DFT results

* PtSb$_{2}$S$_{4}$ [P2$_{1}$/c]: r2SCAN+rVV10 calculated direct gap E$_{g}$^dir 1.44 eV
* RhSiSe$_{3}$Cl [Cm]: r2SCAN+rVV10 calculated direct gap E$_{g}$^dir 1.46 eV
* MgSc$_{2}$S$_{4}$ [Cmcm]: HSE06 calculated direct gap E$_{g}$^dir 2.23 eV [lab value: MgSc2S4 (Fd-3m): band gap = 3.0 eV (powder, 300 K, optical)]
* Cs3Sm7Te12 [Pmn21]: HSEsol (remark: 4f levels left out) calculated direct gap E$_{g}$^dir 1.29 eV, calculated SOC-corrected band gap 1.04 eV
* Mg$_{2}$NbN$_{3}$ [P2$_{1}$/c]: HSE06 calculated direct gap E$_{g}$^dir 2.22 eV
* Mg$_{3}$Si$_{4}$(BF$_{4}$)$_{6}$F$_{16}$ [P$\bar{3}$]: HSE06 calculated direct gap E$_{g}$^dir 10.36 eV
* Mg$_{4}$VO$_{5}$ [R$\bar{3}$m]: HSE06 calculated direct gap E$_{g}$^dir 3.52 eV
* Si$_{3}$S$_{4}$ [I$\bar{4}$m2]: r2SCAN+rVV10 calculated direct gap E$_{g}$^dir 2.13 eV
* Sr2ZrSe4 [P21/c]: r²SCAN calculated direct gap E$_{g}$^dir 1.60 eV
* In$_{2}$TeSe$_{4}$ [I4/m]: r2SCAN+rVV10 calculated direct gap E$_{g}$^dir 1.85 eV
* MnSnO$_{4}$ [I4$_{1}$md]: r2SCAN+U calculated direct gap E$_{g}$^dir 1.42 eV
* RbKLiAlH$_{6}$ [R$\bar{3}$m]: HSE06 calculated direct gap E$_{g}$^dir 3.81 eV
* Ir2WO6 [P42/mnm]: B3LYP calculated direct gap E$_{g}$^dir 1.08 eV, density ρ 10.91 g/cc, E$_{hull}$ (compound itself excluded from the hull) 70 meV atom⁻¹
* CuAsF$_{5}$ [P$\bar{1}$]: r2SCAN+rVV10 calculated direct gap E$_{g}$^dir 2.04 eV
* LaCo$_{2}$AlO$_{5}$ [P4/n]: r2SCAN+U calculated direct gap E$_{g}$^dir 2.88 eV
* tetragonal CaCl$_{2}$: HSE06 calculated direct gap E$_{g}$^dir 6.90 eV [lab value: CaCl2 (Pnnm): band gap = 10.5 eV (single crystal, XPS and quantum yield)]